SevenNet-0 (machine-learned potential) gives monoclinic Hg<sub>6</sub>S<sub>2</sub>SeTe<sub>3</sub> (Cm) a volume of 32.4 Å³/atom.

DFT-PBEsol predicts that CaB6 (Pm-3m) has a volume of 10.1 Å³/atom. As measured, it has a volume of 10.21 Å³/atom (diffraction).

DFT-PBE predicts that SrPbZr2O6 (Pmm2) (+0.8% biaxial strain in the (010) plane) has a longest distance from O to its first shell of neighbours of 2.128 Å and a strain normal to the (010) plane of -0.522 %.

DFT-PBE predicts that orthorhombic GeSnO<sub>4</sub> (Cmmm) (remark: without LO-TO splitting) has a top optical phonon of 744 cm-1.